{"compound": "NaCl-type ScSb", "method": "r2SCAN", "density of states within about 0.2 eV of the Fermi energy [states/eV per atom]": 0.144}
{"compound": "ZnNa2", "space_group": "I4/mcm, no. 140", "method": "PBEsol+D3(BJ)", "density of states within about 0.2 eV of the Fermi energy [states/eV per atom]": 0.361}
{"compound": "Mo2NbW", "space_group": "P2/m, no. 10", "method": "LDA", "density of states within about 0.2 eV of the Fermi energy [states/eV per atom]": 0.468, "average v_F [10⁵ m/s]": 7.538}
{"compound": "fluorite-type LaH2", "space_group": "Fm-3m", "system": "-1.5% biaxial strain in the (001) plane", "method": "PBE", "density of states within about 0.2 eV of the Fermi energy [states/eV per atom]": 0.320, "average v_F [10⁵ m/s]": 5.061, "E(ε) − E(0) [meV per atom]": 1.882, "mean in-plane normal stress in the tension-positive convention [GPa]": -1.311, "unscreened plasma energy averaged over polarisation directions [eV]": 3.950, "Drude ħω_p (ab-plane component) [eV]": 4.009, "experimental value": "LaH2 (Fm-3m): plasma energy 3.88 eV (film, ellipsometry)"}